Computed values

[DFT (PBE)] La2YAl3O9 (Cmmm), (001)-plane biaxial strain: +1.6%: atomic volume = 11 A^3/atom
[DFT (PBE)] In2GaAsSb2 (P3m1): atomic volume = 32 A^3/atom
[DFT (PBE)] D022 NbAl3 (I4/mmm): atomic volume = 16 A^3/atom
[r2SCAN meta-GGA] Ca4SbAs (I4mm): formation energy per atom = -1.1 eV/atom
[PET-OMat-S+D3(BJ) (machine-learned potential)] A-lanthanum oxide, (0001)-plane biaxial strain: -1.5% (remark: without LO-TO splitting): ω_max(Γ) = 442 cm⁻¹ [observed: unstrained La2O3 (P-3m1): highest zone-centre phonon 408 cm⁻¹ (single crystal, Raman spectroscopy)]
[DFT (PBEsol)] Fe3Co2Mn (P4/mmm): formation energy per atom = 0.0 eV/atom
[DFT-LDA] HgZnS2 (P3m1): c13 = 58.95 GPa, c33 = 137.8 GPa, c44 = 17.23 GPa
[DFT (PBEsol)] D022-TiGa3 (I4/mmm), (100)-plane biaxial strain: -0.8% (remark: doubtful): average in-plane stress (tensile positive) = -1.857 GPa